AlGaO3 [R3c], +1% uniaxial strain along [0001], other dimensions held | LDA | electron effective mass: 0.35 m_e
ordered In0.2Ga0.4Al0.4As [I-4m2], biaxial ε∥ = +3%, (001) plane | PBE+D3(BJ) | electron effective mass: 0.04 m_e
AgAsSe2 [R-3m], at 1 gigapascals | PBEsol | volume: 20.3 Å³/atom [observed: AgAsSe2 (R-3m) at ambient pressure: volume 22.54 Å³/atom (diffraction)]
SnSi5C6 [P3m1], +2.4% equibiaxial strain in (0001), other strain components zero | GLLB-SC | electron effective mass: 0.44 m_e